First-principles data

| formula | symmetry | case | theory | remark | result | observed |
|---|---|---|---|---|---|---|
| Ni2RuCuAl2 | P-4m2 | at 10 GPa | SevenNet-l3i5 (machine-learned potential) | - | volume 14.3 Å³ per atom | - |
| Ta3VO10 | No. 6 | - | DFT (PBEsol) | - | hole mass (harmonic mean over directions) 3.091 m_e | - |
| CdSbSnI | No. 59 | pressurized to 0.5 GPa | DFT (LDA) | - | volume 28.7 Å³ per atom | - |
| calcium chromite | No. 227 | in the ferromagnetic phase | DFT (r2SCAN) | - | largest spin moment on one atom 2.908 μB | CaCr2O4 (Pnma): ordered moment = 2.88 μB (for Cr, 1.5 K, neutron powder diffraction) |
| InGa2N3 | No. 8 | +1% (100) biaxial strain | DFT (PBE) | - | longest distance from N to its first shell of neighbours 2.216 Å; strain normal to the (100) plane -0.783 % | - |
| Cd3SSeTe | No. 156 | under biaxial strain of +3% in the (0001) plane, other dimensions fixed | DFT (r2SCAN) | - | lowest optical phonon at the zone centre (negative if imaginary) 30.86 cm⁻¹ | - |
| HfTi3Si4 | No. 6 | - | DFT (PBE) | - | shortest distance from Si to its first shell of neighbours 2.412 Å; longest distance from Si to its first shell of neighbours 2.858 Å | - |
| CoAl3 | P4/mmm | +2.4% biaxial strain in the (001) plane, other dimensions held | DFT (PBEsol) | - | density of states within about 0.2 eV of the Fermi level 0.518 states/eV per atom; mean Fermi velocity 5.302 10⁵ m/s; energy relative to the unstrained cell 13.73 meV/atom; mean in-plane stress, positive in tension 6.188 GPa | - |
| V6CN2 | No. 149 | - | DFT (PBE) | - | density of states within about 0.2 eV of the Fermi level 0.506 states/eV per atom | - |
| In5GaSe6 | - | 2D sheet, biaxial strain ε∥ = +1.2% | DFT (PBE) | - | mean distance to the nearest neighbour 2.627 Å; height between the outermost atoms 5.233 Å; shortest distance from Se to its first shell of neighbours 2.523 Å; longest distance from Se to its first shell of neighbours 2.702 Å | - |
| lead titanate | No. 38 | at the lattice parameters of BaTiO3 | DFT (PBE) | - | mean electronic relative permittivity 7.160; long-wavelength refractive index (mean over directions) 2.676 | unstrained PbTiO3 (P4mm): electronic permittivity = 7 (300 K); unstrained PbTiO3 (tetragonal, P4mm): refractive index = 2.75 (at 589 nm) |
| HfZrTi2Si8 | No. 8 | +1% (001) biaxial strain | DFT (PBE) | - | density of states within about 0.4 eV of the Fermi level 0.292 states/eV per atom; energy relative to the unstrained cell 2.894 meV/atom; mean in-plane stress, positive in tension 2.987 GPa | - |
| CsGaF4 | No. 119 | - | DFT (PBEsol) | - | density 3.918 g/cm³ | - |
| aluminum monoselenide | - | 2D sheet | DFT (LDA) | - | ionization potential 6.07 eV | - |
| Sr2CdP2 | No. 72 | - | hybrid DFT (HSE06) | - | calculated band gap 1.68 eV | - |
| berthierite (FeSb2S4) | - | ε_[100] = -1.6%, uniaxial | DFT (r2SCAN) | doubtful | energy relative to the unstrained cell 1.063 meV/atom; uniaxial stress, positive in tension -1.052 GPa | - |
| Zn4SSe2Te | No. 156 | - | DFT (PBE) | without LO-TO splitting | highest zone-center phonon frequency 300 cm⁻¹ | - |
| In2GaP2As | Imm2 | - | PET-OMAD-S (machine-learned potential) | - | formation energy -0.24 eV per atom | - |
| SiGe | No. 187 | - | GFN1-xTB (tight binding) | - | volume 23.0 Å³ per atom | - |
| rhenium ditelluride | No. 205 | - | hybrid DFT (HSE06) | - | net magnetic moment 0.34 μB per atom | - |
| Ga2BP3 | No. 44 | -3% (001) biaxial strain | PBEsol+D3(BJ) | - | calculated band gap 0.44 eV | - |
| MnFeTe2 | No. 164 | ε_[0001] = +1%, uniaxial | DFT (PBE) | - | mean Fermi velocity 3.557 10⁵ m/s; largest spin moment on one atom 3.556 μB | - |
| BaPbZr2O6 | No. 38 | pressurized to 6 GPa | DFT (r2SCAN) | doubtful | shortest distance from Pb to its first shell of neighbours 2.373 Å; longest distance from Pb to its first shell of neighbours 2.373 Å | - |
| WTa | Cmmm | - | DFT (PBEsol) | - | calculated band gap 0.00 eV | - |
| zinc metasilicate | No. 12 | -2.4% (010) biaxial strain | DFT (PBE) | - | lattice constant a 12.02 Å; lattice constant b 2.900 Å; lattice constant c 5.681 Å; density 4.928 g/cm³; mean distance to the nearest neighbour 1.763 Å; shortest distance from Zn to its first shell of neighbours 1.902 Å | unstrained ZnSiO3 (amorphous): density = 3.86 g/cm³ (glass) |
| CoNi7SiGe7 | No. 8 | +0.75% (100) biaxial strain | DFT (PBEsol) | - | calculated band gap 0.00 eV | - |
| L12 Pt3Ga | - | - | DFT (PBEsol) | - | density 18.44 g/cm³; mean distance to the nearest neighbour 2.753 Å; lattice constant a 3.893 Å; mean distance from the Pt site to its 12 nearest neighbours 2.753 Å | a = 3.893 Å (L1_2) |
| gallium nitride | No. 225 | at the lattice parameters of ScN | DFT (r2SCAN) | - | density of states within about 0.2 eV of the Fermi level 0.168 states/eV per atom; mean Fermi velocity 2.625 10⁵ m/s | - |
| W3Ti4MoSi8 | No. 6 | +1.6% (010) biaxial strain | DFT (r2SCAN) | - | volume 14.5 Å³ per atom | - |
| CdZnTe2 | No. 156 | - | DFT (PBEsol) | without LO-TO splitting | highest zone-center phonon frequency 173 cm⁻¹ | - |
| ScAlN2 | Cm | -1.5% uniaxial strain along [001] | DFT (PBE) | - | hole mass (harmonic mean over directions) 1.117 m_e; energy relative to the unstrained cell 0.537 meV/atom; uniaxial stress, positive in tension -0.793 GPa | - |
| CuAu-ordered GaAlAs2 | - | ε_[001] = -1%, uniaxial | DFT (LDA) | - | energy relative to the unstrained cell 0.556 meV/atom; uniaxial stress, positive in tension -0.764 GPa | - |